| crystal | symmetry | system | method | result | observed |
|---|---|---|---|---|---|
| Bi2InS4Cl(010) surface | C2/m | t_film = 3.9 Å | DFT-LDA | calculated band gap 2.13 eV | - |
| In5GaP2Sb4 | P1 | point defect Sn_In (site 3 of 5), 1-in-10 replacement | r2SCAN meta-GGA | substitution energy 0.91 eV | - |
| CrB-type HfAl | Cmcm | - | r2SCAN meta-GGA | formation energy per atom -0.45 eV per atom | formation enthalpy -79.79 kJ/mol (direct synthesis calorimetry) |
| Ta2Nb3C2N3 | P3m1 | point defect P_C (next to 6 Ta), 1-in-8 replacement | r2SCAN+SOC | substitution energy 0.67 eV | - |